Calculated properties

4H-SiC:Al,Ge ([Al] = 10^20.1 cm⁻³, [Ge] = 10^19.8 cm⁻³, growth temperature 2100 °C, anion share 1) / our DFT code (r2SCAN) / log10 of the holes per cm³: 19.57 / log10 of the compensating charge per cm³: 15.38 / supersaturation: -0.486 eV
CaBi2S4 in #12 / r2SCAN+rVV10 / formation energy: -1.0 eV per atom
BaLa3 in #221 / PBE / volume: 41 Å³ per atom
Ra2RuH6 in #186 / r2SCAN+rVV10 / density: 7.04 g/cm³ / energy above competing phases: 32 meV/atom / cohesive energy: 3.24 eV/atom
BaTaO3 in #221 / r²SCAN / density: 8.88 g/cm³ / energy above competing phases: 40 meV/atom / cohesive energy: 6.85 eV/atom / states at Fermi level: 0.23 per eV per atom
Pb2CdF6 in #14 / r²SCAN / density: 7.25 g/cm³ / energy above competing phases: 25 meV/atom / cohesive energy: 3.84 eV/atom
impurity atom of cadmium in the GaN lattice / VASP (PBE+U) / barrier to hole capture: 0.181 eV
In2O3: In2O3 with 4 F added and 1 O removed, in charge state −1, structure cedeb5 / our DFT code (PBEsol) / energy from the start: 0.62 eV
NaCaVO4 in #63 / r²SCAN / density: 3.05 g/cm³ / energy above competing phases: 13 meV/atom / cohesive energy: 5.59 eV/atom
B2 MgPd, (1 1 0)-oriented surface / RPBE / adsorption energy of C by RPBE: 3.58 eV / adsorption energy of O by RPBE: -0.03 eV / adsorption energy of C less that of O by RPBE: 3.61 eV
Ta4VC5 in #87 / r²SCAN / volume: 11 Å³ per atom
InP: InP with 1 Mg, 1 P and 1 Zn added, and 2 In removed, in charge state −1, structure 530a22 / our DFT code (PBEsol) / energy from the start: -0.43 eV
lithium-doped ZnSe with a dopant concentration of 10^17.7 cm⁻³, grown at 1000 °C and anion share 1 / VASP (PBEsol with hybrid band edges) / log10 of the compensating charge per cm³: 17.24 / supersaturation: -0.708 eV
KNbO3 in Amm2, (011) surface / r2SCAN+rVV10 (remark: may be polar) / surface energy: 1.0 J/m²
Cs2BeO2 in #14, (1 1 -1)-oriented surface / r2SCAN+rVV10 / surface energy: 0.3 J/m²
RbAl(SO4)2 in P-3m1 / r²SCAN / electronic permittivity by r2SCAN: 2.26
La3Ni4B4C3 in #139, (0 0 1)-oriented surface, no spin / r²SCAN / surface energy: 0.9 J/m²
Hf5Pt19 in #189, (0001)-oriented surface / r²SCAN / surface energy: 1.8 J/m²
CdGaI3 in #148 / r2SCAN+rVV10 / volume: 37 Å³ per atom
Cl–Si–O–Si(O)–H dimers / Quantum ESPRESSO (PBE, equivalent core) / O 1s shift: -0.43 eV / Si 2p shift of the left atom: 1.77 eV
LaAuAs2 in Pnma / r2SCAN+rVV10 / net magnetic moment: 0.0 μB per atom
Cu3ZnScS4 in #160 / r²SCAN / formation energy: -0.9 eV per atom
LaLuSe2S in #11 / r²SCAN / net magnetic moment: 0.0 μB per atom
ThRh3 in Pm-3m / r2SCAN+rVV10 / formation energy: -0.7 eV per atom [measured: formation enthalpy = -241 kJ/mol (high-temperature direct synthesis calorimetry)]
Na3Mg2SbO6 in C2/m / HSE06 / calculated least direct gap: 5.28 eV
Ir3Ge7 in #229, (1 1 1)-oriented surface / r²SCAN / surface energy: 1.0 J/m²
LiBa2I5 in I4/mcm, (101) surface / r2SCAN+rVV10 / surface energy: 0.3 J/m²
Sr3Cu2Au2 in Immm / PBE / volume: 27 Å³ per atom
CuScO2 (dopant: Ca, doping density: 10^19.7/cm³, growth: 1000 °C at anion share 0.8 and Cu share 0.5) / HSE06 defect energies in mass-action equilibrium / log10 of the holes per cm³: 18.74
Hf4CS in #187, (0001)-oriented surface / r²SCAN / work function: 5.0 eV
Rh3Ge on Rh(111) at 285 °C and −2% strain / RPBE energies in a Boltzmann average over cells with 0 to 3 CO / CO coverage: 0.45 ML
Rb4PtBi2 in C2/m / r2SCAN+rVV10 / density: 5.83 g/cm³ / energy above competing phases: 36 meV/atom / cohesive energy: 2.48 eV/atom